Task: estimate the DSH result for SrB2SiS6 [P1] (on the lattice of BaB2SiS6).
Answer: calculated energy band gap 4.48 eV

Q: What does DD-r2SCANH give for orthorhombic Al3GaInP5 [Imm2]?
A: The calculated energy band gap is 2.43 eV.

Q: What does r2SCAN+rVV10 give for r-BN (-1% (0001) biaxial strain)?
A: The calculated energy band gap is 4.67 eV.
In experiments on unstrained BN (3-layer polytype, R3m), the optical gap is 5.95 eV (8 K, micro-photoluminescence).

Q: What does rVV10 give for monoclinic BiBr2SbTe2 [Pm]?
A: The calculated energy band gap is 0.74 eV.

Q: What does HSE06 give for orthorhombic Ag2BaSn2 [Fmmm]?
A: The calculated energy band gap is 0.00 eV.

Q: What does HSEsol give for monoclinic GaInSe3 [Cc]?
A: The calculated energy band gap is 1.76 eV.

Task: estimate the r2SCAN result for tetragonal CaLi2Zn2 [I4/mmm].
Answer: calculated energy band gap 0.00 eV

Q: What does LMBJ give for hexagonal WSi2 [P6222] (+2% biaxial strain in the (10-10) plane) (remark: doubtful: the gap is so narrow that the bands may be crossed or inverted)?
A: The calculated energy band gap is 0.03 eV.
Experiment gives WSi2 (hexagonal, P6222) a band gap of 0.4 eV (film, thermal gap from intrinsic region above 800 K, metastable phase, sheet resistivity vs temperature).

Q: What does r2SCAN give for tetragonal BaCu2P2 [P4/nmm]?
A: The calculated energy band gap is 0.00 eV.

Q: What does LDA (VWN) give for cubic ordered MgS0.25Se0.75 [Pm-3m] (at 3 GPa)?
A: The calculated energy band gap is 1.84 eV.

Task: estimate the r2SCAN result for tetragonal GeSn3V4Zr4 [I4mm].
Answer: calculated energy band gap 0.00 eV

Task: estimate the DD-r2SCANH result for rhombohedral B2BaO6Pb [R-3] (+2% (10-10) biaxial strain).
Answer: calculated energy band gap 4.66 eV

Task: estimate the SOGGA11-X result for tetragonal MoS4Sn [I-4] (at the lattice parameters of HfSnS4) (remark: doubtful).
Answer: calculated energy band gap 1.12 eV

Task: estimate the LDA result for tetragonal O8TaTi2Y [I-4m2] (at the lattice parameters of LaTi2TaO8).
Answer: calculated energy band gap 2.51 eV

Q: What does HSE06 give for tetragonal F5FrGe2 [I4/mmm]?
A: The calculated energy band gap is 3.85 eV.

Task: estimate the HSE06 result for orthorhombic C2HfN2Nb3 [Pmmm].
Answer: calculated energy band gap 0.00 eV